First-principles data

Compound & Space group & System & experiment & Method & Result \\
\hline
rhombohedral Cu1 Ni2 Y1 & R$\bar{3}$m & - & - & PET-OMat-S (machine-learned potential) & volume per atom 16.1 Å^3/atom \\
monoclinic ordered Mg$_{0.4}$Cd$_{0.6}$S$_{0.2}$Te$_{0.8}$ & Cm & (010) surface, 6.7 Å thick layer & - & DFT-HSE06 & EA 3.33 eV \\
cubic Ge1 Pt1 Sr1 & P2$_{1}$3 & (001) surface, 13.2 Å thick layer & - & HISS & E$_{vac}$ − E$_{F}$ 3.31 eV \\
1T-NbS$_{2}$ & - & - & NbS2 (P-3m1): a = 3.42, c = 5.938 Å (film, 293 K, synchrotron powder XRD); NbS2 (phase not stated): density = 4.4 g/cm³ & r²SCAN+D3(BJ) & lattice parameter a 3.368 angstrom; length of lattice vector c 5.882 angstrom; density ρ 4.513 g cm⁻³; ⟨d$_{NN}$⟩ 2.471 angstrom; mean S–neighbor distance (3 nearest neighbors) 2.471 angstrom \\
orthorhombic La3 O12 Sr1 Ti4 & Pmm2 & - & - & DFT-HSE06 & DOS near E$_{F}$ (about ±0.4 eV) 0.295 states/eV per atom \\
trigonal Hf1 N6 Nb2 V3 & P3m1 & - & - & r²SCAN+rVV10 & DOS near E$_{F}$ (about ±0.4 eV) 0.345 states/eV per atom \\
tetragonal ordered Cd$_{0.5}$Hg$_{0.5}$S & P4/mmm & - & - & DFT-HSE06 & DOS near E$_{F}$ (about ±0.4 eV) 0.152 states/eV per atom \\
hexagonal Ge3 Hf5 & P6$_{3}$/mcm & $\mathrm{Sc_{Hf}}$ (8-fold site), 1 out of 20 & - & DFT-HSE06 & energy of substitution -0.16 eV \\
rhombohedral Ba1 Cu2 Mg1 & R$\bar{3}$m & - & - & DFT-r2SCAN & DOS near E$_{F}$ (about ±0.4 eV) 0.513 states/eV per atom \\
trigonal Co3 Fe2 Pd3 & P3m1 & (11$\bar{2}$0) surface, 6.6 Å thick layer & - & DFT-PBEsol & computed bandgap energy 0.00 eV \\
triclinic ordered Si$_{0.5}$Ge$_{0.25}$Sn$_{0.25}$ & P1 & $\mathrm{Cu_{i}}^{×}$, cell size N$_{atoms}$ = 32 & - & DFT-r2SCAN & computed energy of the lowest unoccupied state relative to the highest occupied state 0.000 eV \\
hexagonal Cr1 Ru3 & P$\bar{6}$m2 & (11$\bar{2}$0) surface, 5.3 Å thick layer & - & r²SCAN+rVV10 & DOS near E$_{F}$ (about ±0.2 eV) 1.058 states/eV per atom \\
tetragonal Ca1 Zn5 Zr4 & P4/mmm & (110) surface, 7.1 Å thick layer & - & DFT-HSE06 & computed bandgap energy 0.00 eV \\
triclinic Cu5 Ge1 Pt4 & P$\bar{1}$ & $\mathrm{V_{Pt}}^{×}$ (next to 7 Cu, 2 Ge and 3 Pt), cell size N$_{atoms}$ = 30 & - & DFT-HSE06 & DOS near E$_{F}$ (about ±0.4 eV) 0.235 states/eV per atom \\
trigonal Pt9 Ti1 Zr2 & P$\bar{3}$m1 & - & - & DFT-r2SCAN & formation energy per atom -1.04 eV/atom \\
tetragonal Pb4 Se1 Sn1 Te4 & I4mm & $\mathrm{V_{Pb}}^{×}$ (site 4 of 4), 30-atom supercell, elemental reference states & - & DFT-r2SCAN & defect formation enthalpy ΔH$_{f}$ 1.96 eV \\
Ba3SiO5 & I4/mcm & Au substituting for Si, 1 in 4 & - & r²SCAN+D4 & net spin magnetic moment per cell 1 μB; largest single-site spin moment (m$_{max}$) 0.247 μB \\
tetragonal Al2 S1 Si1 & I$\bar{4}$2d & (110) surface, 15.7 Å thick layer & - & WC & valence band maximum below the vacuum level 5.04 eV \\
tetragonal Al1 Ni1 Ti2 & I4/mmm & (100) surface, 10.3 Å thick layer & - & MEAM (force field) & E$_{surf}$ 2.10 J/m² \\
rhombohedral Al5 Ga1 Sb6 & R3 & $\mathrm{H_{i}}^{×}$, 48-atom supercell, elemental reference states & - & DFT-PBEsol & defect formation enthalpy ΔH$_{f}$ 1.15 eV \\
S2 Se2 Ta1 W1 & - & freestanding sheet & - & DFT-HSE06 & DOS near E$_{F}$ (about ±0.4 eV) 0.307 states/eV per atom \\
Au2Ag & I4/mmm & (001) surface, 12.3 Å film & - & PBEsol+D3 & E$_{vac}$ − E$_{F}$ 4.98 eV \\
trigonal Ni1 S4 Ta2 & P$\bar{3}$m1 & freestanding sheet, N = 2 layers & - & DFT (LDA) & DOS near E$_{F}$ (about ±0.2 eV) 0.549 states/eV per atom; largest single-site spin moment (m$_{max}$) 0.000 μB \\
rhombohedral As2 Ba1 Hf1 & R$\bar{3}$m & (11$\bar{2}$0) surface, 6.0 Å thick layer & - & DFT-r2SCAN & E$_{surf}$ 0.93 J/m² \\